| compound | space group | functional | volume [Å³/atom] | observed |
|---|---|---|---|---|
| cotunnite-type SnCl2 | Pnma | r2SCAN+rVV10 | 26.2 | volume = 26.49 Å³/atom (diffraction) |
| scheelite LuNbO4 | I41/a | GGA-PBE | 12.2 | - |
| YFe4P2 | P42/mnm | r²SCAN | 13.9 | - |
| orthorhombic BaCoO₂ | Cmce | r²SCAN | 15.8 | BaCoO2 (P3121): volume = 16.62 Å³/atom (diffraction) |
| monoclinic Lu₂Bi₂Hf₃S₁₂ | C2/m | r2SCAN+rVV10 | 24.4 | - |
| ScMoI2Br4 | Pmma | r2SCAN+U+rVV10 | 33.4 | - |
| CuAu3S2 | C2/m | r²SCAN | 23.3 | - |
| monoclinic sodium tribromide | C2/m | r²SCAN | 33.2 | - |